First-principles data

Y₂Sc₃N₅ (C2/m), (1 0 0)-oriented surface, 14.3 Å thick by LDA → conduction band minimum below the vacuum level 2.86 eV
WMoN2 (P63/mmc), neutral W vacancy, 32-atom cell by PW91 → D(E) averaged from about 0.4 eV below to about 0.4 eV above EF 0.345 states/eV per atom
Bi₂InSbTe₆ (Pm) by PBE+D3 (remark: doubtful: the gap is so narrow that the bands may be crossed or inverted) → computed minimum direct energy gap 0.574 eV
Fe₄CoNi₂ (R3̄m), (0001)-oriented surface, 5.7 Å thick by PBE → net magnetic moment μ 2.13 μB/atom
ordered AlP₀.₅As₀.₅ (P3m1) by PBE → computed width of the largest electronic gap close to EF 1.713 eV, computed energy separation between the highest filled and lowest empty states 1.713 eV
1T-HfSe₂, Lu_{Hf}, 1-in-9 replacement by LAK (remark: doubtful: it includes the strain energy of another functional's geometry) → substitution energy E_sub 0.07 eV
MgSiO3 (C2/m), (001) surface, 22.1 Å film by PBEsol → VBM depth below vacuum 6.08 eV
Ga₂NP (P3m1), (112̄0)-oriented surface, 5.3 Å thick by PBEsol+D3(BJ) (remark: doubtful: it includes the strain energy of another functional's geometry) → specific surface energy 1.12 J/m^2
LaCuSb₂ (P4/nmm), (1 0 0)-oriented surface, 6.6 Å thick by r2SCAN → work function 4.10 eV
Li₄NI (R3̄m), neutral V_{Li} (6-fold site), 24-atom supercell by PBEsol → computed energy separation between the highest filled and lowest empty states 0.000 eV
SnCdSeTe (R3m), neutral Sn_{Se}, 28-atom supercell by revPBE → D(E) averaged from about 0.4 eV below to about 0.4 eV above EF 0.230 states/eV per atom
orthorhombic GeSe, sheet, 2-layer slab by PBE0@PBE → computed band gap 2.08 eV; vs experiment: GeSe (Pnma): band gap 1.26 eV (nanostructure, 4 layers, diffuse reflectance)
alpha-GeS, sheet, 2-layer slab by PBE0@PBE → computed minimum direct energy gap 2.791 eV; vs experiment: bulk GeS (Pnma): smallest direct gap 1.6 eV (single crystal, room-temperature absorption)
In₃PAsSb (P3m1), (112̄0)-oriented surface, 6.6 Å thick by PBE+D3 → conduction band minimum below the vacuum level 4.24 eV
HgCdSTe (P3m1), (112̄0)-oriented surface, 4.4 Å thick by WC → VBM depth below vacuum 5.49 eV
ordered Mg₀.₂₅Zn₀.₇₅O (Pmm2), -1% biaxial strain in the (001) plane by HSE06@PBE → computed width of the largest electronic gap close to EF 2.997 eV, computed energy separation between the highest filled and lowest empty states 2.997 eV; vs experiment: Mg0.25Zn0.75O (alloy, wurtzite, P63mc): band gap 3.8 eV (film, 300 K, optical absorption)